Simulation summary

## TlZn2Au8 (C2/m)
HSE06 hybrid DFT results
volume: 18.2 Å³ per atom

## 4H-Ge
r2SCAN meta-GGA results
lattice constant a: 4.004 Å
lattice constant c: 13.14 Å
density: 5.287 g/cm³
mean distance to the nearest neighbour: 2.452 Å
shortest distance from Ge to its first shell of neighbours: 2.450 Å
longest distance from Ge to its first shell of neighbours: 2.475 Å
lab value: a = 3.99, c = 13.107 Å (4-layer polytype, powder X-ray diffraction refinement); Ge (cubic, Fd-3m): density 5.323 g/cm³ (298 K)

## PbSr4SeI2 (P2/m)
GGA-PBEsol results
density of states within about 0.2 eV of the Fermi level: 0.223 states/eV per atom

## rambergite (MnS)
SevenNet-0 (machine-learned potential) results
remark: not the ground state
volume: 22.6 Å³ per atom
lab value: MnS (F-43m): volume 21.95 Å³/atom (diffraction)